r²SCAN predicts that 312 MAX phase Ti3C2Ge has an a-axis lattice constant of 3.090 Å and a c of 17.80 Å. Experiment gives it a = 3.09, c = 17.764 Å (powder X-ray diffraction).
rev-vdW-DF2 predicts that a neutral S-on-Sn antisite in ZrSnS3Se (space group P3m1) (24-atom cell, from the pure elements) has a formation energy of 2.71 eV.
LDA gives an ultrathin sheet of 3R-TaS2 (space group #160) (1-layer slab) an E_vac − E_F of 6.16 eV. As measured, TaS2 (P63/mmc) has a work function of 5.6 eV.
MS2 gives neutral Pb_{i} in PbAl5Ba5 (space group #187) (33-atom cell, chemical potentials of the pure elements) (remark: doubtful: it includes the strain energy of another functional's geometry) a formation energy of 0.95 eV.
GGA-PBE gives the (100) surface of GaAl2NAs2 (space group Imm2) (3.8 Å film) an electron affinity (EA) of 3.50 eV.
GGA-PBEsol predicts that Bi_{Te} in a sheet of GaTe (on 1 of 18 sublattice sites) has an E_vac − E_F of 5.10 eV.
GGA-PBE predicts that AlGaNP (space group #25) (remark: doubtful) has a density of states within about 0.4 eV of the Fermi energy of 0.052 states/eV per atom.
r²SCAN gives Al5Cu3Ru2 (space group #123) (remark: doubtful) a density of states within about 0.4 eV of the Fermi energy of 0.303 states/eV per atom.
GGA-PBE predicts that a (11-20) surface slab of GaIn2As3 (~11 Å thick ({110} of the parent cubic lattice)) has an ionization potential (IP) of 4.87 eV.
r²SCAN gives hawleyite (CdS) a calculated E_gap of 1.61 eV. In the lab, it shows a band gap of 2.42 eV (sphalerite, 298 K).
r²SCAN predicts that neutral V_{H} in NaHS (space group #11) (periodic cell with 36 atoms) has an average outward displacement of the defect's nearest neighbors of -0.038 Å and a maximum displacement of a host atom from its unrelaxed position of 0.087 Å.
LDA predicts that TiHfN2 (space group #123) has a ΔH_f of -2.21 eV/atom.
r2SCAN+D3(BJ) gives neutral V_{Ge} in GeSi2O6 (space group #5) (36-atom cell, chemical potentials of the pure elements) (remark: doubtful: it includes the strain energy of another functional's geometry) a formation energy of 12.76 eV.
GGA-PBEsol predicts that the (100) surface of MnP-type CrP (space group Pnma) (10.6 Å film) (remark: doubtful) has an E_vac − E_F of 4.98 eV.
LDA gives an ultrathin sheet of Sb4Se3Te3 (space group #8) (2L) an energy of cleavage of 0.32 J m-2.
HSE predicts that the (110) AlSb surface (slab thickness = 10.9 Å) has an electron affinity (EA) of 4.13 eV. When the (110) surface of AlSb (F-43m) is measured, the electron affinity is 3.65 eV (single crystal, (110) face, photoelectric threshold minus gap).
GGA-PBEsol predicts that the (010) surface of TiTaAl4 (space group Amm2) (5.9 Å film) has a γ_surf of 1.98 J m-2.
RPBE gives NiPdGe2 (space group #31) a density of states within about 0.4 eV of the Fermi energy of 0.332 states/eV per atom.
PET-MAD-S 1.6+D3(BJ) (machine-learned potential) predicts that Ti2HfSi3C6 (space group #8) has a ΔH_f of -0.20 eV/atom.
GGA-PBE gives the (100) ReW4 surface (space group #12) (slab thickness = 12.9 Å) an average distance from each atom to its closest neighbor of 2.630 Å, an extent of the slab's atomic coordinates along the surface normal of 11.29 Å and a closest atom–atom distance of 2.525 Å.
SevenNet-l3i5 (machine-learned potential) gives an ultrathin sheet of CrBr3 a ΔH_f of -0.92 eV/atom.
GGA-PBE gives the (11-20) GeSiCSn surface (space group #156) (slab thickness = 7.5 Å) a calculated lowest direct band-gap energy E_dir of 0.156 eV.
PBE+D3(BJ) predicts that an ultrathin sheet of β-ZrNCl (1-layer slab) has a calculated lowest direct band-gap energy E_dir of 2.147 eV. When bulk ZrNCl (R-3m) is measured, the smallest direct gap is 3.4 eV (at an unstated temperature, by optical absorption).
rSCAN predicts that the (110) antifluorite Li2S surface (slab thickness = 4.0 Å) has an electron affinity (EA) of 1.70 eV.